Crystal; Space group; experiment; Method; Volume per atom [Å³ per atom]
URe2; P63/mmc; volume 18.24 Å³/atom (diffraction); MACE-MPA-0 (machine-learned potential); 18
ZnIn2Se2S2; Cmm2; -; r2SCAN; 26
VSn4Se10; C2/m; -; rVV10; 26
MgPtIn4; I4/mcm; -; MACE-MPA-0 (machine-learned potential); 23
TiAgCuAl; P4mm; -; PBEsol; 15
IrCu; Fddd; -; r2SCAN; 13
SrFeB; P4/nmm; -; PET-OMat-S (machine-learned potential); 20
Ru2Cu3Pt5Al4; Amm2; -; PBEsol; 14
Hf2ZrN; Pnna; -; r2SCAN; 18
KIrS2; P-3m1; -; PBEsol; 20
Pt3Cu; R-3m; -; MEAM (force field); 14
ordered In0.75Ga0.25P0.25As0.75; Cm; -; PET-MAD-S 1.6+D3(BJ) (machine-learned potential); 26
ordered NpAs0.5P0.5; P4/mmm; -; r2SCAN; 22
Si; P4_32_12; Si (Fd-3m): volume 20.02 Å³/atom (298 K, diffraction); MACE-MPA-0 (machine-learned potential); 18
Li3Si; Immm; -; optPBE-vdW; 15
Fe8Zn; I4/mmm; -; r2SCAN; 12
SnBiTe3; P-31m; -; vdW-DF-C09; 35
ordered AgSbSe0.5S2.5; Cm; -; PET-OMat-S (machine-learned potential); 26
ordered ScTe0.25Se0.75; Pm-3m; -; rMS-RPBEl; 22
CrIr; Cmmm; -; PBEsol; 13
ordered Sr0.5Ca0.5Ag3; Pmm2; -; PET-OMat-S (machine-learned potential); 23
Al2O3; Pbcn; Al2O3 (R-3c): volume 8.50 Å³/atom (diffraction); PBEsol; 8
Ba2Cd2Se3SO16; P1; -; r2SCAN; 14
W2Co3Ni3; R32; -; r2SCAN; 12